Compound	Symmetry	Case	Method	Atomic volume [Å^3/atom]	experimental value
PdSnSe4	#12	P-1 before relaxation	SCAN+rVV10	23.4	-
Cs2NaNF6	#225	at a pressure of 6 GPa	GGA-PBEsol	13.9	-
KSnAs	#186	biaxial ε∥ = +1%, (10-10) plane	GGA-PBEsol	31.4	unstrained KSnAs (P63mc): volume 31.21 Å³/atom (diffraction)
K2NaZrOF5	I4mm	-	HSE	16.2	-
Zn2Sn2BiAsSb2	#1	-	GGA-PBEsol	30.1	-
BaAg2GeSSe3	#8	[100] axis strained uniaxially by -0.75%	GGA-PBEsol	25.0	-
CaPb3	Pm-3m	-3% biaxial strain in the (001) plane	LDA	26.9	unstrained CaPb3 (Pm-3m): volume 29.25 Å³/atom (diffraction)
cubic antiperovskite Sr3SnO	-	-	HSE12s	27.2	-
Ba2ScFeO6	P4/mmm	P4/mmm order with 67% unlike pairs	SevenNet-l3i5 (machine-learned potential)	13.8	-
Zr2MoCoIr2Si3	#38	-	MACE-MPA-0 (machine-learned potential)	15.0	-
Ba2Pt2Au2BiAsSn2	#6	-	GGA-PBEsol	24.1	-
beta-tin Si	#141	-	LDA	14.9	Si (Fd-3m): volume 20.02 Å³/atom (298 K, diffraction)
C4HP5	P21/c	-	r2SCAN+D3(BJ)	17.8	-
V5MnSi2	#115	[001] axis strained uniaxially by -0.75%	PET-MAD-S 1.6 (machine-learned potential)	12.4	-
Ca2Au4GaGe3	#115	at a pressure of 8 GPa	PET-OMat-S (machine-learned potential)	19.3	-
BaPbTa2S6	P4/mmm	-	MACE-MPA-0 (machine-learned potential)	23.0	-